{"formula": "(101̄0)-oriented L11 NiCu surface", "case": "5.0 Å thick layer", "xc": "RPBE", "remark": "doubtful", "electron work function [eV]": 4.5}
{"formula": "Fe3Al2Si3", "sg": "P-1", "case": "Ga substituting for Si (11-fold site), 1 in 12", "xc": "DFT-PBEsol", "substitutional energy [eV]": 1.0}
{"formula": "WMoS4", "sg": "Pmmn", "case": "sheet, 1 layer", "xc": "HSE06@PBE", "calculated band-gap energy [eV]": 2.4, "experiment": "WMoS4 (alloy, P63/mmc): optical gap 1.87 eV (1 layer, reflectance contrast at room temperature)"}
{"formula": "(001)-oriented alpha-PbO2-type germanium(IV) oxide surface", "sg": "Pbcn, orthorhombic", "case": "9.7 Å thick layer", "xc": "DFT-PBEsol", "ionization potential [eV]": 7.5}